Simulation summary

According to HSE12+SOC, Ga₃InPSb₃ (P3m1) has an average volume per atom of 28 Å³/atom.

According to rVV10, AlB2-type ScB₂ (P6/mmm) (remark: without LO-TO splitting) has a highest phonon wavenumber at q = 0 (without LO–TO splitting) of 737 cm^-1.

In the lab, BN (P63/mmc) shows a volume of 9.04 Å³/atom (diffraction). At the LDA level, h-BN shows an average volume per atom of 9 Å³/atom.

According to HSEsol, β-MoB ((100) in-plane biaxial strain of +2.4%) has a density of states within about 0.2 eV of the Fermi energy of 0.351 states/eV per atom, a Fermi-surface average of vF of 7.290 10⁵ m/s, a strain energy per atom of 24.26 meV per atom and an average in-plane stress (σxx + σyy)/2 (tensile > 0) of 15.61 GPa.